| compound | symmetry | system | theory | remark | result | experimental value |
|---|---|---|---|---|---|---|
| intermetallic CoNi2CuPt | C2, no. 5 | - | r2SCAN meta-GGA | - | average distance d_avg from Cu to the 12 nearest atoms 2.564 Å; average distance d_avg from Pt to the 12 nearest atoms 2.567 Å | - |
| L12 Fe3Ge | - | Re_Fe center, 1 in 24 | GGA-PBEsol | - | N(E) within ~0.4 eV of E_F 0.906 states/eV per atom; spin polarization near the Fermi level -46.32 %; net spin magnetisation per cell 50.36 Bohr magnetons; maximum atom-resolved spin moment 2.292 Bohr magnetons | - |
| ordered Ge0.3125Si0.6875 | Cm, no. 8 | neutral V_Si center (site 8 of 11), 32-atom cell | rVV10 | - | calculated electronic gap between occupied and empty levels 0.000 eV | - |
| RhCo2Al3 | P4/mmm | (110) surface, 4.1 Å film | HSE06 hybrid DFT | - | N(E) within ~0.2 eV of E_F 0.335 states/eV per atom; spin polarization near the Fermi level -10.69 %; maximum atom-resolved spin moment 1.734 Bohr magnetons | - |
| Cd3Zn13Au2Se12Te6 | P1 | far pair | r2SCAN meta-GGA | doubtful: the reference from which the result counts may be unsound | E_int of the pair (< 0 for attraction) -0.001 eV | - |
| K2ZnTe2 | C2/c | neutral K vacancy, 30-atom cell, from the pure elements | r2SCAN meta-GGA | - | formation energy E_f 3.17 eV | - |
| CdP2 | Pna21 | - | AM05 | - | calculated width of the largest electronic gap close to E_F 1.423 eV; calculated electronic gap between occupied and empty levels 1.423 eV | CdP2 (P43212): band gap = 2.06 eV (single crystal, 300 K) |
| TaVN | P3m1 | (11-20) surface, 4.5 Å film | r2SCAN+SOC | - | work function φ 3.65 eV | - |
| intermetallic In9GaSnPb | Pmm2, no. 25 | - | PET-OMAD-S (machine-learned potential) | doubtful: it relaxed to a cell whose proportions differ from the given one's by over 8% | E_f 0.02 eV/atom | - |
| titanium iridium germanide TiIrGe | Pnma, no. 62 | neutral H_i center, 24-atom cell | GGA-PBEsol | - | N(E) within ~0.4 eV of E_F 0.638 states/eV per atom | - |
| intermetallic U3Fe2PtGa3 | P-6, no. 174 | - | PBEsol+SOC | - | net spin moment 0.24 μ_B/atom | - |
| (10-10)-oriented intermetallic Zr2Pd4ZnAl surface | P-3m1, no. 164 | 3.7 Å film | HSE06 hybrid DFT | doubtful: it includes the strain energy of another functional's geometry | E_surf 2.03 J/m² | - |
| titanium tungsten aluminum carbide Ti2W2AlC3 | P-6m2, no. 187 | N_C center (next to 6 Ti), 5.56% N | r2SCAN meta-GGA | - | unit-cell edge length a 3.051 Å; lattice parameter c 23.63 Å; average nearest-neighbor distance at the 6-coordinate dopant site 2.119 Å; volume change per atom -0.125 % | - |
| B2 RuTi | Pm-3m, no. 221 | Nb_Ru center, 6.25% Nb | r2SCAN meta-GGA | - | unit-cell edge length a 3.076 Å; average nearest-neighbor distance at the 8-coordinate dopant site 2.679 Å; volume change per atom 0.930 % | - |
| Rh4P4SeS3 | R3 | - | GGA-PBEsol | - | volume 15.2 Å³/atom | - |
| α-As2Te3 | C2/m, no. 12 | Rh_Te center (site 2 of 3), 1 in 18 | HSE06+D3(BJ) | - | calculated electronic gap between occupied and empty levels 0.000 eV | - |